DFT results

| Formula | Symmetry | Case | Theory | Result | measured |
|---|---|---|---|---|---|
| rhombohedral magnesium silicon nitride | R3m, No. 160 | - | PBEsol0 | calculated band gap 3.4 eV | MgSiN2 (wurtzite-type superstructure, orthorhombic, Pna21): band gap = 5.6 eV (powder, X-ray absorption and emission spectroscopy) |
| Hg5Se2Te3 | C2 | +3% biaxial strain in the (001) plane, other dimensions held | DFT-PBE | energy relative to the unstrained cell 14.76 meV/atom; mean in-plane stress, positive in tension 2.145 GPa | - |